First-principles data

According to DFT (PBE), Cd2Zn3Se4Te (space group Imm2) (+3% biaxial strain in the (001) plane, other dimensions held) has a calculated VBM–CBM gap of 0.36 eV. Measurements on InS (Pnnm) find a band gap of 2.07 eV (β, orthorhombic, indirect). According to GW (G₀W₀@PBE), orthorhombic indium(II) sulfide has a calculated VBM–CBM gap of 1.57 eV. At the DFT-LDA level, KSnI2Br (space group Amm2) (at 6 GPa) shows a calculated VBM–CBM gap of 0.00 eV. At the r2SCAN meta-GGA level, the zirconium molybdenum silicide Zr3Mo2Si3 (space group P63/mcm) shows a calculated VBM–CBM gap of 0.00 eV. At the AM05 level, the scandium indium aluminum nitride Sc2InAlN4 (space group Cm) shows a calculated VBM–CBM gap of 1.22 eV. According to DFT-LDA, the zirconium tantalum nitride ZrTaN2 (space group P-6m2) has a calculated VBM–CBM gap of 0.00 eV. According to HSE06@PBE, RbKCa2F6 (space group Fm-3m) (+1% uniaxial strain along [001]) has a calculated VBM–CBM gap of 8.52 eV. According to HSE06 hybrid DFT, ordered Hf0.2Zr0.8O2 (space group I4/m) (+0.5% biaxial strain in the (100) plane) has a calculated VBM–CBM gap of 4.91 eV. Measurements on LaNbO4 (monoclinic fergusonite, C2/c) find a band gap of 4.35 eV (powder, UV-vis diffuse reflectance). At the RPBE level, lanthanum orthoniobate (space group P-4m2) shows a calculated VBM–CBM gap of 1.39 eV. At the mBJ level, the zinc lead tin oxide ZnPbSn2O6 (space group Cm) shows a calculated VBM–CBM gap of 3.20 eV. At the PW91 level, CrTiCN (space group P4/mmm) (-2% uniaxial strain along [100]) (remark: not the ground state) shows a calculated VBM–CBM gap of 0.00 eV. According to HSEsol, B2AsSb (space group R3m) (-2% uniaxial strain along [0001]) has a calculated VBM–CBM gap of 1.28 eV.